Within optB86b-vdW, tetragonal TlInTe$_2$ is found to have a calculated direct band gap of 0.58 eV. cubic Laves phase LaAl$_2$ (No. 227) was studied in r²SCAN, where its shear modulus of a randomly oriented polycrystal equals 48.9 GPa, its isotropic Young's modulus equals 119 GPa, its Poisson coefficient ν in the isotropic approximation equals 0.220, its C$_{11}$ equals 149 GPa, its C$_{12}$ equals 32.1 GPa and its C$_{13}$ equals 32.1 GPa. Experimentally, it has a C11 of 144 GPa. monoclinic OsO$_4$ (No. 15) was studied in PBE, where its cell parameter a equals 10.138 Å, its lattice constant b equals 5.089 Å, its unit-cell edge length c equals 9.435 Å and its lattice parameter β equals 116.15 °. Within vdW-DF2, nine-layer rhombohedral BaRuO$_3$ (remark: in its own antiferromagnetic order) is found to have a net magnetic moment μ of 0.0 μ_B/atom. Experimentally, BaRuO3 (3C cubic perovskite, Pm-3m) has a saturation moment per atom of 0.16 μB. Within RPBE, cubic Si$_3$N$_4$ is found to have a cell parameter a of 7.829 Å. As measured, it has a = 7.732 Å (cubic spinel (c-Si3N4), 0 K, synchrotron x-ray powder diffraction). Ba2GdNbO6 (I4/m) was studied in r2SCAN+D3, with HSE06's ε∞, where its static k value equals 43. When it is measured, the static permittivity is 40 (Hakki-Coleman resonator). chalcopyrite CuInS$_2$ was studied in r2SCAN+rVV10 (remark: the highest polar mode's), where its zone-centre transverse optical phonon frequency equals 324 1/cm. Within r2SCANh, rock salt TaN is found to have a formation energy of -1.0 eV atom⁻¹. In experiments on TaN (phase not stated), the formation enthalpy is -58.2 kcal/mol (298 K). Na2Te (Fm-3m) was studied in r²SCAN, where its formation energy equals -1.1 eV atom⁻¹. When Na2Te (Fm-3m) is measured, the formation enthalpy is -84 kcal/mol (298 K). monoclinic CsBi$_4$Te$_6$ (No. 12) was studied in revPBE (remark: it relaxed far from the starting structure), where its calculated direct band gap equals 0.61 eV. Experimentally, CsBi4Te6 (C2/m) has a band gap of 0.08 eV (approximate). rhombohedral TlBiS$_2$ (No. 166) was studied in BLYP, where its cell parameter a equals 4.259 Å and its unit-cell edge length c equals 22.881 Å. In the lab, TlBiS2 (R-3m) shows a = 4.1, c = 21.9 Å (x-ray diffraction). orthorhombic Ag$_2$GeS$_3$ (No. 36) (geometry optimized with r2SCAN) was studied in an optimally tuned hybrid with spin-orbit coupling, where its calculated direct band gap equals 2.06 eV. When it is measured, the smallest direct gap is 2.13 eV (powder, UV-vis diffuse reflectance). Within r²SCAN, zinc blende BeS (No. 216) is found to have a formation energy of -1.2 eV atom⁻¹. Experimentally, BeS (F-43m) has a formation enthalpy of -1.21 eV/atom (zincblende, 298.15 K, solution calorimetry). cubic NaClO$_3$ (No. 198) was studied in PBE, where its cell parameter a equals 6.711 Å. Experimentally, it has a = 6.576 Å (single crystal, 298.2 K, X-ray diffraction). Within HSE06, monoclinic K$_2$Sn$_2$S$_5$ (No. 15) is found to have a cell parameter a of 11.177 Å, a lattice constant b of 7.953 Å, a unit-cell edge length c of 11.608 Å and a lattice parameter β of 108.32 °. Cs$_2$SnI$_6$ double perovskite was studied in LDA, where its cell parameter a equals 11.283 Å. Measurements on it find a = 11.628 Å (cubic, powder, 298 K, XRD Rietveld refinement).